AlB2-type ZrB2 (space group P6/mmm) / HSEsol / volume per atom 10 Å³/atom [experiment: volume 10.18 Å³/atom (diffraction)]
B1 silver fluoride / rVV10 / unit cell dimension a 4.979 Å [experiment: a = 4.93 Å (NaCl type)]
thenardite-type cadmium orthosilicate / optB88-vdW / unit cell dimension a 6.058 Å / unit-cell parameter b 9.885 Å / cell parameter along the c axis 11.938 Å [experiment: a = 6.011 Å (single crystal, single-crystal X-ray diffraction, on the paper's own axes)]
skutterudite rhodium triantimonide / r²SCAN0 / theoretical energy band gap 0.9 eV
orthorhombic neodymium gallate / r²SCAN+D4 / unit cell dimension a 5.499 Å / unit-cell parameter b 7.702 Å / cell parameter along the c axis 5.423 Å [experiment: a = 5.498 Å (295 K, X-ray Bond method, on the paper's own axes)]
Ta5Ge3 (space group I4/mcm) / PBE0 / heat of formation -0.5 eV per atom
layered cesium antimony iodide / SCAN / theoretical min. direct gap 1.55 eV
NbMn2 (space group P6_3/mmc) / optB86b-vdW / site-resolved spin magnetic moment of Nb 0.01 μB / site-resolved spin magnetic moment of Mn 0.71 μB
uranium diarsenide (UAs2) (space group P4/nmm) / B3LYP / volume per atom 24 Å³/atom [experiment: volume 21.15 Å³/atom (diffraction)]
cesium carbonate (Cs2CO3) (space group P2_1/c) / LAK / heat of formation -1.9 eV per atom [experiment: formation enthalpy -1119 kJ/mol, or -1.933 eV/atom (298 K)]
rock-salt lithium bromide (space group Fm-3m) / PBE / heat of formation -1.5 eV per atom [experiment: formation enthalpy -83.7 kcal/mol, or -1.81 eV/atom (single crystal, 298 K)]
α-chromia / r²SCAN0 / C33 393 GPa / C44 172 GPa / C66 122 GPa [experiment: C33 362 GPa (eskolaite, 298 K), C44 159 GPa (single crystal)]